DFT results

crystal  space group  functional  remark  result  experimental value
rhombohedral cadmium metasilicate  R-3c, No. 167  r2SCAN  -  shear modulus (Hill average) 129.2 GPa; Young's modulus (Hill average) 332.1 GPa; Poisson's ratio (Hill average) 0.285; longitudinal speed of sound in a polycrystal 7.958 km/s; transverse speed of sound in a polycrystal 4.363 km/s; elastic Debye temperature 690.6 K  -
tetragonal AlPd8  I4/mmm, No. 139  EAM (force field)  -  shear modulus (Hill average) 45.50 GPa; Young's modulus (Hill average) 125.4 GPa; elastic constant C11 246.4 GPa; elastic constant C12 116.0 GPa; elastic constant C13 153.4 GPa; elastic constant C33 207.6 GPa  -
hexagonal W2Ta  P63/mmc, No. 194  EAM (force field)  -  shear modulus (Hill average) 95.91 GPa; Young's modulus (Hill average) 253.3 GPa; elastic constant C11 380.9 GPa; elastic constant C12 165.3 GPa; elastic constant C13 168.3 GPa; elastic constant C33 354.3 GPa  -
rhombohedral SnFeBiSrO6  R3, No. 146  r2SCAN  not the ground state  shear modulus (Hill average) 67.01 GPa; Young's modulus (Hill average) 173.8 GPa; elastic constant C11 253.9 GPa; elastic constant C12 129.4 GPa; elastic constant C13 79.01 GPa; elastic constant C33 214.7 GPa  -
tetragonal CaBa2NAs  P4/mmm, No. 123  PET-OMat-S (machine-learned potential)  -  shear modulus (Hill average) 32.41 GPa; Young's modulus (Hill average) 78.02 GPa; elastic constant C11 94.65 GPa; elastic constant C12 13.22 GPa; elastic constant C13 19.65 GPa; elastic constant C33 101.5 GPa  -
monoclinic Sn4In3  C2/m, No. 12  PET-OMAD-S (machine-learned potential)  -  shear modulus (Hill average) 6.36 GPa; Young's modulus (Hill average) 18.18 GPa; Poisson's ratio (Hill average) 0.428; longitudinal speed of sound in a polycrystal 2.727 km/s; transverse speed of sound in a polycrystal 0.966 km/s; elastic Debye temperature 107.0 K  -
monoclinic SnSi5  P2/c, No. 13  PBEsol  -  shear modulus (Hill average) 51.96 GPa; Young's modulus (Hill average) 128.4 GPa; Poisson's ratio (Hill average) 0.236; Vickers hardness (empirical estimate) 7.846 GPa; longitudinal speed of sound in a polycrystal 6.801 km/s; transverse speed of sound in a polycrystal 3.998 km/s  -
Ta2Cr2AlC3  P63/mmc  MACE-MPA-0 (machine-learned potential)  -  shear modulus (Hill average) 143.9 GPa; Young's modulus (Hill average) 352.6 GPa; elastic constant C11 477.9 GPa; elastic constant C12 140.2 GPa; elastic constant C13 129.1 GPa; elastic constant C33 256.4 GPa  -
orthorhombic Ga4AuPdSc2  Amm2, No. 38  MACE-MPA-0 (machine-learned potential)  -  shear modulus (Hill average) 42.65 GPa; Young's modulus (Hill average) 112.3 GPa; Poisson's ratio (Hill average) 0.316; longitudinal speed of sound in a polycrystal 4.476 km/s; transverse speed of sound in a polycrystal 2.320 km/s; elastic Debye temperature 297.2 K  -
tetragonal Ga4Cd3NiCa2  P-4m2, No. 115  MACE-MPA-0 (machine-learned potential)  -  shear modulus (Hill average) 8.58 GPa; Young's modulus (Hill average) 24.23 GPa; elastic constant C11 58.86 GPa; elastic constant C12 33.42 GPa; elastic constant C13 41.06 GPa; elastic constant C33 71.79 GPa  -
tetragonal Ni3Pd2PtCo4  P4mm, No. 99  EAM (force field)  -  shear modulus (Hill average) 59.58 GPa; Young's modulus (Hill average) 161.3 GPa; elastic constant C11 279.1 GPa; elastic constant C12 118.6 GPa; elastic constant C13 166.9 GPa; elastic constant C33 201.3 GPa  -
hexagonal PtYP  P-6m2, No. 187  PET-OMat-S (machine-learned potential)  -  shear modulus (Hill average) 47.94 GPa; Young's modulus (Hill average) 127.4 GPa; elastic constant C11 225.4 GPa; elastic constant C12 141.4 GPa; elastic constant C13 81.01 GPa; elastic constant C33 134.3 GPa  -
wurtzite InN  P63mc  PET-OMat-S+D3(BJ) (machine-learned potential)  -  shear modulus (Hill average) 57.97 GPa; Young's modulus (Hill average) 151.2 GPa; elastic constant C11 213.3 GPa; elastic constant C12 97.23 GPa; elastic constant C13 83.27 GPa; elastic constant C33 207.1 GPa  C12 104 GPa (298 K); InN (P63mc): C11 225 GPa (film, grazing-incidence inelastic x-ray scattering), C13 108 GPa (film, grazing-incidence inelastic x-ray scattering), C33 265 GPa (film, grazing-incidence inelastic x-ray scattering)
monoclinic Tl2ScLuSe4  P2/m, No. 10  PET-OMat-S (machine-learned potential)  -  shear modulus (Hill average) 23.84 GPa; Young's modulus (Hill average) 60.09 GPa; Poisson's ratio (Hill average) 0.260; longitudinal speed of sound in a polycrystal 3.214 km/s; transverse speed of sound in a polycrystal 1.830 km/s; elastic Debye temperature 200.5 K  -
tetragonal SnCu2MgTe4  I-42m, No. 121  WC  -  shear modulus (Hill average) 17.74 GPa; Young's modulus (Hill average) 47.84 GPa; elastic constant C11 66.48 GPa; elastic constant C12 44.71 GPa; elastic constant C13 45.13 GPa; elastic constant C33 69.88 GPa  -
CsNaCd2P2  P4mm  PBEsol  -  shear modulus (Hill average) 12.16 GPa; Young's modulus (Hill average) 31.49 GPa; elastic constant C11 72.14 GPa; elastic constant C12 9.86 GPa; elastic constant C13 13.01 GPa  -
Ag2TcF6  P-3m1  PET-MAD-S 1.6 (machine-learned potential)  -  shear modulus (Hill average) 5.64 GPa; Young's modulus (Hill average) 16.41 GPa; elastic constant C11 88.19 GPa; elastic constant C12 58.15 GPa; elastic constant C13 46.40 GPa; elastic constant C33 68.61 GPa  -
trigonal Sc2ZnGeO6  P-3m1, No. 164  SevenNet-l3i5+D3(BJ) (machine-learned potential)  -  shear modulus (Hill average) 24.59 GPa; Young's modulus (Hill average) 67.61 GPa; elastic constant C11 182.4 GPa; elastic constant C12 136.9 GPa; elastic constant C13 65.45 GPa; elastic constant C33 72.28 GPa  -
Mn3CoGa4  P4/mmm  MACE-MPA-0 (machine-learned potential)  -  shear modulus (Hill average) 59.81 GPa; Young's modulus (Hill average) 154.4 GPa; elastic constant C11 200.1 GPa; elastic constant C12 60.36 GPa; elastic constant C13 105.7 GPa; elastic constant C33 166.0 GPa  -
Cu9InSn2  P4/mmm  PET-OMat-S (machine-learned potential)  -  shear modulus (Hill average) 31.65 GPa; Young's modulus (Hill average) 86.10 GPa; elastic constant C11 127.0 GPa; elastic constant C12 89.98 GPa; elastic constant C13 90.62 GPa; elastic constant C33 127.2 GPa  -
cubic nickel ditelluride  Pa-3, No. 205  PET-MAD-S 1.6 (machine-learned potential)  -  shear modulus (Hill average) 33.87 GPa; Young's modulus (Hill average) 88.55 GPa; elastic constant C11 124.9 GPa; elastic constant C12 52.37 GPa; elastic constant C44 32.35 GPa; Poisson's ratio (Hill average) 0.307  -
orthorhombic FeRh2Sr2  Immm, No. 71  PET-OMat-S (machine-learned potential)  not the ground state  shear modulus (Hill average) 27.11 GPa; Young's modulus (Hill average) 70.76 GPa; Poisson's ratio (Hill average) 0.305; longitudinal speed of sound in a polycrystal 3.885 km/s; transverse speed of sound in a polycrystal 2.057 km/s; elastic Debye temperature 241.9 K  -
VAu3  Pm-3m  PET-OMat-S (machine-learned potential)  -  shear modulus (Hill average) 11.89 GPa; Young's modulus (Hill average) 34.54 GPa; elastic constant C11 129.8 GPa; elastic constant C12 116.2 GPa; elastic constant C44 17.29 GPa; Poisson's ratio (Hill average) 0.452  -
L12 AgCu3  Pm-3m  EAM (force field)  -  shear modulus (Hill average) 20.07 GPa; Young's modulus (Hill average) 56.66 GPa; elastic constant C11 116.1 GPa; elastic constant C12 102.9 GPa; elastic constant C44 40.37 GPa; Poisson's ratio (Hill average) 0.412  -
Cs2RhI5  P4/mmm  SevenNet-0 (machine-learned potential)  -  shear modulus (Hill average) 3.14 GPa; Young's modulus (Hill average) 8.01 GPa; elastic constant C11 9.45 GPa; elastic constant C12 1.61 GPa; elastic constant C13 4.16 GPa; elastic constant C33 19.62 GPa  -
Ti4NbCN4  R3m  MACE-MPA-0 (machine-learned potential)  -  shear modulus (Hill average) 169.8 GPa; Young's modulus (Hill average) 422.9 GPa; elastic constant C11 494.6 GPa; elastic constant C12 156.3 GPa; elastic constant C13 186.4 GPa; elastic constant C33 446.6 GPa  -
trigonal HgAsSb  P3m1, No. 156  LDA  -  shear modulus (Hill average) 25.31 GPa; Young's modulus (Hill average) 67.42 GPa; elastic constant C11 106.5 GPa; elastic constant C12 38.41 GPa; elastic constant C13 56.20 GPa; elastic constant C33 87.77 GPa  -
tetragonal AlAg2Ti  P4/mmm, No. 123  EAM (force field)  doubtful: it relaxed to a cell whose proportions differ from the given one's by over 8%  shear modulus (Hill average) 27.26 GPa; Young's modulus (Hill average) 75.11 GPa; elastic constant C11 167.7 GPa; elastic constant C12 66.27 GPa; elastic constant C13 88.70 GPa; elastic constant C33 110.2 GPa  -
orthorhombic CoGdGe3  Pmn21, No. 31  PET-OMat-S (machine-learned potential)  -  shear modulus (Hill average) 49.20 GPa; Young's modulus (Hill average) 124.8 GPa; energy relative to the I4mm structure 52.35 meV/atom; Poisson's ratio (Hill average) 0.269; longitudinal speed of sound in a polycrystal 4.474 km/s; transverse speed of sound in a polycrystal 2.516 km/s  -
monoclinic In8Rh4Pd2SrBa  P2/m, No. 10  PET-OMat-S (machine-learned potential)  -  shear modulus (Hill average) 26.66 GPa; Young's modulus (Hill average) 69.67 GPa; Poisson's ratio (Hill average) 0.307; longitudinal speed of sound in a polycrystal 3.452 km/s; transverse speed of sound in a polycrystal 1.823 km/s; elastic Debye temperature 213.7 K  -
orthorhombic Al3Ga2Sc3N8  Cmm2, No. 35  PET-OMAD-S (machine-learned potential)  -  shear modulus (Hill average) 67.04 GPa; Young's modulus (Hill average) 177.7 GPa; Poisson's ratio (Hill average) 0.325; longitudinal speed of sound in a polycrystal 8.008 km/s; transverse speed of sound in a polycrystal 4.077 km/s; elastic Debye temperature 593.7 K  -
infinite-layer YNiO2  P4/mmm  r2SCAN  doubtful  shear modulus (Hill average) 76.62 GPa; Young's modulus (Hill average) 200.4 GPa; elastic constant C11 387.8 GPa; elastic constant C12 155.9 GPa; elastic constant C13 60.13 GPa; elastic constant C33 283.2 GPa  -